| Formula | Space group | System | Method | Remark | Highest phonon wavenumber at q = 0 (without LO–TO splitting) [cm⁻¹] | measured |
|---|---|---|---|---|---|---|
| Y2ZnNi3 | R-3m | - | HISS+SOC | without LO-TO splitting | 260 | - |
| Ba2In2O5 | P21/c | on the lattice of Ba2Bi2O5 | DFT (r2SCAN) | without LO-TO splitting | 647 | - |
| CaAgCuSi2 | I-4m2 | at 4.5 GPa | hybrid DFT (HSE06) | without LO-TO splitting | 475 | - |
| IrGaGe | F-43m | on the lattice of CoGaGe | DFT (PBEsol) | without LO-TO splitting | 247 | - |
| 4H-ZnS | - | +3.6% biaxial strain in the (0001) plane | DFT (PBEsol) | without LO-TO splitting | 327 | unstrained ZnS (F-43m): highest zone-centre phonon 278 cm⁻¹ (at 16 K, by Raman scattering) |
| La3Sn2Ga | P-3m1 | - | PET-MAD-S 1.6 (machine-learned potential) | without LO-TO splitting | 128 | - |
| Cu2GeSTe2 | Imm2 | - | PET-OMat-S (machine-learned potential) | without LO-TO splitting | 273 | - |
| CoZn | Pm-3m | - | hybrid DFT (HSE06) | doubtful; without LO-TO splitting | 204 | - |
| Ru2Pt3Ag | P4/mmm | - | DFT (PBEsol) | without LO-TO splitting | 221 | - |
| Ca2SF2 | P-3m1 | +3% shear strain between [0001] and [1-100] | vdW-DF2 | without LO-TO splitting | 320 | - |
| Cd4SbAsCl2 | I-4 | - | DFT (PBEsol) | without LO-TO splitting | 231 | - |
| ZrCdGa2 | P4/mmm | - | hybrid DFT (HSE06) | without LO-TO splitting | 214 | - |
| TiPtNiZn | I-4m2 | -2.25% uniaxial strain along [100], other dimensions held | DFT (PBEsol) | without LO-TO splitting | 294 | - |
| Sr2AlNbO6 | I4/m | -1.2% uniaxial strain along [110] | DFT (r2SCAN) | doubtful; without LO-TO splitting | 858 | - |
| Hf2Ti2Ru | R-3m | on the lattice of Ti2Nb2Ru | DFT (PBEsol) | without LO-TO splitting | 302 | - |
| Mo3In | Pm-3n | - | DFT (PBEsol) | without LO-TO splitting | 241 | - |